{"formula": "GaAl3AsSb3", "sg": "P3m1", "xc": "DFT-r2SCAN", "V/N [Å3/atom]": 27.8}
{"formula": "CaMg2P2", "sg": "P-3m1", "case": "-3.6% strain applied along the [0001] axis", "xc": "PET-OMat-S (machine-learned potential)", "V/N [Å3/atom]": 21.3}
{"formula": "Ti2SiC MAX phase", "xc": "DFT-HSE06", "V/N [Å3/atom]": 12.7}
{"formula": "CoPt3Al4", "sg": "R3", "case": "at 3 GPa", "xc": "DFT-HSE06", "V/N [Å3/atom]": 13.7}
{"formula": "ZnSnF6", "sg": "P312", "xc": "DFT-r2SCAN", "V/N [Å3/atom]": 12.7, "expt.": "ZnSnF6 (R-3): volume = 13.55 Å³/atom (diffraction)"}
{"formula": "SrMgZn2", "sg": "R3m", "xc": "DFT-r2SCAN", "V/N [Å3/atom]": 25.4}
{"formula": "Ca2SnTe3", "sg": "Immm", "xc": "DFT-r2SCAN", "V/N [Å3/atom]": 32.7}
{"formula": "RbAg2AuS2", "sg": "C2/m", "case": "-0.8% equibiaxial strain in (010)", "xc": "r2SCAN+rVV10", "V/N [Å3/atom]": 26.2}
{"formula": "Ti2W3S4Se6", "sg": "P3m1", "xc": "r2SCAN+rVV10", "V/N [Å3/atom]": 20.0}
{"formula": "PdCu", "sg": "R-3m", "xc": "DFT-PBEsol", "V/N [Å3/atom]": 13.1, "expt.": "PdCu (Pm-3m): volume = 13.34 Å³/atom (diffraction)"}
{"formula": "ordered Sc0.5In0.5N", "sg": "I4_1/amd", "case": "10 GPa", "xc": "PET-MAD-S 1.6 (machine-learned potential)", "V/N [Å3/atom]": 11.4}
{"formula": "Al3BSb4", "sg": "R3m", "xc": "DFT-PBEsol", "V/N [Å3/atom]": 26.3}
{"formula": "Cs2LiMoF6", "sg": "Fm-3m", "xc": "mBEEF", "V/N [Å3/atom]": 16.7}
{"formula": "Ta4Au", "sg": "Fmmm", "case": "-2% equibiaxial strain in (010)", "xc": "DFT-HSE06", "V/N [Å3/atom]": 17.5}
{"formula": "Ir2Rh", "sg": "Immm", "xc": "SevenNet-l3i5 (machine-learned potential)", "V/N [Å3/atom]": 14.5}
{"formula": "PtN2", "sg": "Pa-3", "xc": "DFT-r2SCAN", "V/N [Å3/atom]": 9.3}
{"formula": "Au3As", "sg": "Pm-3m", "xc": "PET-OMAD-S (machine-learned potential)", "V/N [Å3/atom]": 28.3}
{"formula": "RbZn2BO3Br2", "sg": "R32", "xc": "DFT-r2SCAN", "V/N [Å3/atom]": 23.5}
{"formula": "Rh2MgIn", "sg": "P4/mmm", "xc": "DFT-r2SCAN", "V/N [Å3/atom]": 15.6}
{"formula": "LaTeF", "sg": "P63/mmc", "xc": "DFT-PBEsol", "V/N [Å3/atom]": 23.4}
{"formula": "Y2Sc2AlN5", "sg": "R-3m", "xc": "AM05", "V/N [Å3/atom]": 11.8}
{"formula": "TiAl3", "sg": "Pmmm", "xc": "PET-OMat-S (machine-learned potential)", "V/N [Å3/atom]": 16.3}
{"formula": "NiCu2", "sg": "I4/mmm", "case": "-0.8% uniaxial strain along [110]", "xc": "DFT-HSE06", "V/N [Å3/atom]": 11.4}
{"formula": "orthorhombic BaNi2P4", "xc": "vdW-DF-cx", "V/N [Å3/atom]": 17.6}
{"formula": "AlBP2", "sg": "P-4m2", "xc": "PET-MAD-S 1.6 (machine-learned potential)", "V/N [Å3/atom]": 15.8}
{"formula": "La2ZnCu3", "sg": "Pmm2", "xc": "PET-OMat-S (machine-learned potential)", "V/N [Å3/atom]": 21.2}
{"formula": "HfTi5C3", "sg": "P31m", "xc": "SG4", "V/N [Å3/atom]": 13.5}
{"formula": "PbHfO3", "sg": "R3m", "case": "5 GPa", "xc": "SCAN", "V/N [Å3/atom]": 13.7, "expt.": "PbHfO3 (Pbam) at ambient pressure: volume = 13.97 Å³/atom (diffraction)"}
{"formula": "In2Al2AsSb3", "sg": "R3m", "xc": "DFT-r2SCAN", "V/N [Å3/atom]": 30.5}
{"formula": "TiV2MoO6", "sg": "R3", "xc": "PET-OMat-S (machine-learned potential)", "V/N [Å3/atom]": 11.3}
{"formula": "cubic perovskite BaSiO3", "xc": "MS-PBEl", "V/N [Å3/atom]": 11.1}
{"formula": "BaRhGa", "sg": "P4/nmm", "xc": "DFT-r2SCAN", "V/N [Å3/atom]": 27.4}